| compound | symmetry | system | expt. | functional | remark | result |
|---|---|---|---|---|---|---|
| MgGeN2 (magnesium germanium nitride) | R3m, #160 | +1% (10-10) biaxial strain | unstrained MgGeN2 (Pna21): density = 4.41 g/cm³ (X-ray density, X-ray powder diffraction) | r²SCAN | - | lattice parameter c 16.31 angstrom; mass density 4.290 g/cm3; mean nearest-neighbor separation 1.876 angstrom; shortest bond length from Ge to its first coordination sphere 1.761 angstrom; maximum first-shell bond length around germanium 1.761 angstrom; strain perpendicular to the (10-10) plane -0.631 % |
| Co2AlSi2 | P-3m1, #164 | -0.75% (10-10) biaxial strain | - | r²SCAN | - | lattice parameter c 4.549 angstrom; mass density 5.606 g/cm3; mean nearest-neighbor separation 2.256 angstrom; shortest bond length from Si to its first coordination sphere 2.231 angstrom; maximum first-shell bond length around silicon 2.763 angstrom; strain perpendicular to the (10-10) plane 0.462 % |
| H2P2ZrO6 | P-3, #147 | - | a = 5.418, c = 5.579 Å (X-ray powder diffraction) | r2SCAN+D3(BJ) | doubtful | lattice parameter c 5.357 angstrom |
| Au2AgZn | P4/mmm, #123 | at 3 GPa | - | r²SCAN | doubtful: two programs disagree under PBEsol | lattice parameter c 7.206 angstrom; maximum first-shell bond length around silver 2.994 angstrom |
| In4AlAs4Sb | R3m, #160 | - | - | r²SCAN | doubtful: two programs disagree under PBEsol | lattice parameter c 53.10 angstrom |
| NaCdPO4 (sodium cadmium phosphate) | I-4, #82 | -3% (100) biaxial strain | - | r²SCAN | - | lattice parameter c 7.396 angstrom; mass density 3.662 g/cm3; mean nearest-neighbor separation 1.731 angstrom; shortest bond length from Na to its first coordination sphere 2.242 angstrom; maximum first-shell bond length around sodium 2.270 angstrom; strain perpendicular to the (100) plane 2.968 % |
| B4N2PAs | R3m, #160 | +1.6% strain applied along the [11-20] axis | - | r²SCAN | - | lattice parameter c 28.98 angstrom; mass density 3.944 g/cm3; mean nearest-neighbor separation 1.704 angstrom; shortest bond length from As to its first coordination sphere 1.905 angstrom; maximum first-shell bond length around arsenic 2.053 angstrom; mean strain normal to the load axis -0.332 % |
| ScAlN2 | R-3m, #166 | -1.6% strain applied along the [11-20] axis | - | r²SCAN | - | lattice parameter c 14.80 angstrom; mass density 4.251 g/cm3; mean nearest-neighbor separation 2.095 angstrom; shortest bond length from Al to its first coordination sphere 2.062 angstrom; maximum first-shell bond length around aluminum 2.111 angstrom; mean strain normal to the load axis 0.356 % |
| LaAuGa6 | P4/mmm, #123 | +2% (100) biaxial strain | - | r²SCAN | - | lattice parameter c 7.864 angstrom; mass density 7.854 g/cm3; mean nearest-neighbor separation 2.658 angstrom; shortest bond length from Au to its first coordination sphere 2.621 angstrom; maximum first-shell bond length around gold 2.673 angstrom; strain perpendicular to the (100) plane -2.650 % |
| alpha-gallium oxide | - | +3% (10-10) biaxial strain | unstrained Ga2O3 (α, R-3c): a = 4.98, c = 13.43 Å, density = 6.48 g/cm³ | r²SCAN | - | lattice parameter c 13.88 angstrom; mass density 6.175 g/cm3; mean nearest-neighbor separation 1.937 angstrom; shortest bond length from Ga to its first coordination sphere 1.934 angstrom; maximum first-shell bond length around gallium 2.142 angstrom; strain perpendicular to the (10-10) plane -2.192 % |
| CuC2N3 | Cmcm | +2% biaxial strain in the (001) plane | CuC2N3 (Cmcm): a = 3.563, b = 6.111, c = 15.259 Å (293 K, powder X-ray diffraction, on the paper's own axes) | HSE06+D3 | doubtful: two programs disagree under rVV10 | lattice parameter c 15.57 angstrom |
| ZnWO4 (zinc tungstate) | I41/a, #88 | - | - | r²SCAN | doubtful: two programs disagree under PBEsol | lattice parameter c 11.55 angstrom |
| OsO4 | I-42m | at 6 GPa | - | HSE06+D3 | doubtful: two programs disagree under rVV10 | lattice parameter c 7.730 angstrom; mean nearest-neighbor separation 1.697 angstrom; ⟨dNN⟩ (Os site, 4-fold coordination) 1.697 angstrom |
| VPd2Pt | P4/mmm, #123 | -1.6% (100) biaxial strain | - | r²SCAN | - | lattice parameter c 3.861 angstrom; mass density 13.22 g/cm3; mean nearest-neighbor separation 2.708 angstrom; shortest bond length from V to its first coordination sphere 2.708 angstrom; maximum first-shell bond length around vanadium 2.754 angstrom; strain perpendicular to the (100) plane 1.796 % |
| CaReF6 | R-3, #148 | -2% (11-20) biaxial strain | - | PBEsol | - | lattice parameter c 14.22 angstrom; mass density 4.072 g/cm3; mean nearest-neighbor separation 1.987 angstrom; shortest bond length from Re to its first coordination sphere 1.952 angstrom; maximum first-shell bond length around rhenium 1.953 angstrom; strain perpendicular to the (11-20) plane -0.203 % |
| ScSbSe3 | P21/m, #11 | - | - | PBEsol | doubtful | lattice parameter c 10.58 angstrom |
| InGa3P4 | P3m1, #156 | -2.4% (10-10) biaxial strain | - | r²SCAN | - | lattice parameter c 12.67 angstrom; mass density 4.455 g/cm3; mean nearest-neighbor separation 2.348 angstrom; shortest bond length from Ga to its first coordination sphere 2.317 angstrom; maximum first-shell bond length around gallium 2.388 angstrom; strain perpendicular to the (10-10) plane 1.484 % |
| HgZn3S3Te | R3m, #160 | -0.8% strain applied along the [1-100] axis | - | r²SCAN | - | lattice parameter c 40.30 angstrom; mass density 5.613 g/cm3; mean nearest-neighbor separation 2.407 angstrom; shortest bond length from Hg to its first coordination sphere 2.497 angstrom; mean strain normal to the load axis 0.222 % |
| AlBN2 | P-4m2, #115 | -4.5% strain applied along the [100] axis | - | r²SCAN | - | lattice parameter c 8.313 angstrom; mass density 3.522 g/cm3; mean nearest-neighbor separation 1.683 angstrom; shortest bond length from B to its first coordination sphere 1.597 angstrom; maximum first-shell bond length around boron 1.652 angstrom; mean strain normal to the load axis 0.637 % |
| GaBP2 | P-4m2, #115 | +1.6% strain applied along the [100] axis | - | r²SCAN | - | lattice parameter c 5.120 angstrom; mass density 3.741 g/cm3; mean nearest-neighbor separation 2.118 angstrom; shortest bond length from P to its first coordination sphere 2.052 angstrom; maximum first-shell bond length around phosphorus 2.301 angstrom; mean strain normal to the load axis -0.269 % |
| SiSn | P3m1, #156 | +2.4% (10-10) biaxial strain | - | PBEsol | - | lattice parameter c 10.79 angstrom; mass density 4.417 g/cm3; mean nearest-neighbor separation 2.571 angstrom; shortest bond length from Si to its first coordination sphere 2.501 angstrom; maximum first-shell bond length around silicon 2.654 angstrom; strain perpendicular to the (10-10) plane -1.804 % |
| AgGaCl3Br | P1, #1 | - | - | HSE06 | - | lattice parameter c 6.735 angstrom; mass density 2.995 g/cm3; mean nearest-neighbor separation 2.292 angstrom; shortest bond length from Cl to its first coordination sphere 2.192 angstrom; maximum first-shell bond length around chlorine 2.196 angstrom |
| Z phase (TaCrN) | - | +1% (100) biaxial strain | - | r²SCAN | - | lattice parameter c 7.450 angstrom; mass density 12.23 g/cm3; mean nearest-neighbor separation 2.114 angstrom; shortest bond length from N to its first coordination sphere 2.095 angstrom; maximum first-shell bond length around nitrogen 2.346 angstrom; strain perpendicular to the (100) plane -0.646 % |
| SrCa2LaNi | P4/mmm, #123 | -2.25% (100) biaxial strain | - | r²SCAN | - | lattice parameter c 5.209 angstrom; mass density 3.435 g/cm3; mean nearest-neighbor separation 2.980 angstrom; shortest bond length from Sr to its first coordination sphere 3.867 angstrom; maximum first-shell bond length around strontium 4.119 angstrom; strain perpendicular to the (100) plane 1.390 % |
| N | C2/c | +1% uniaxial strain along [001] | unstrained N2 (cubic, Pa-3): density = 1.03 g/cm³ | rev-vdW-DF2 | - | lattice parameter c 7.055 angstrom; mass density 1.097 g/cm3; mean nearest-neighbor separation 1.108 angstrom; shortest bond length from N to its first coordination sphere 1.108 angstrom; maximum first-shell bond length around nitrogen 1.108 angstrom; mean strain normal to the load axis -0.315 % |
| Au2PdIn | I-4m2, #119 | - | - | r²SCAN | doubtful: two programs disagree under PBEsol | lattice parameter c 8.129 angstrom |
| Mg3ZnO4 | R-3m | -0.8% uniaxial strain along [1-100] | - | r²SCAN | - | lattice parameter c 29.22 angstrom; mass density 4.503 g/cm3; mean nearest-neighbor separation 2.089 angstrom; shortest bond length from Zn to its first coordination sphere 2.121 angstrom; maximum first-shell bond length around zinc 2.139 angstrom; mean strain normal to the load axis 0.175 % |
| Y2BiO2 | I4/mmm, #139 | +1.5% strain applied along the [100] axis | unstrained Y2BiO2 (ThCr2Si2 type, I4/mmm): a = 3.874, c = 13.262 Å (polycrystal, post-oxidized with Y2O3, excess O incorporated, powder XRD Rietveld) | r²SCAN | - | lattice parameter c 13.47 angstrom; mean nearest-neighbor separation 2.485 angstrom; maximum first-shell bond length around yttrium 2.239 angstrom |
| Fe2AlSi | P4/mmm, #123 | -3.6% (100) biaxial strain | - | r²SCAN | - | lattice parameter c 5.384 angstrom; mass density 6.711 g/cm3; mean nearest-neighbor separation 2.358 angstrom; shortest bond length from Al to its first coordination sphere 2.419 angstrom; maximum first-shell bond length around aluminum 2.863 angstrom; strain perpendicular to the (100) plane 3.128 % |
| Na2LaO6I | R-3, #148 | -1% (11-20) biaxial strain | - | r²SCAN | - | lattice parameter c 13.96 angstrom; mass density 4.959 g/cm3; mean nearest-neighbor separation 2.020 angstrom; shortest bond length from La to its first coordination sphere 2.368 angstrom; maximum first-shell bond length around lanthanum 2.391 angstrom; strain perpendicular to the (11-20) plane 0.733 % |
| SnO (tin monoxide) | Pmn21, #31 | -2% (001) biaxial strain | - | r2SCAN+rVV10 | doubtful | lattice parameter c 4.139 angstrom |
| MgSnO2 | I4mm | +0.5% biaxial strain in the (100) plane | - | HSE06+D3 | - | lattice parameter c 9.281 angstrom; mass density 4.344 g/cm3; mean nearest-neighbor separation 2.046 angstrom; shortest bond length from O to its first coordination sphere 2.009 angstrom; maximum first-shell bond length around oxygen 2.152 angstrom |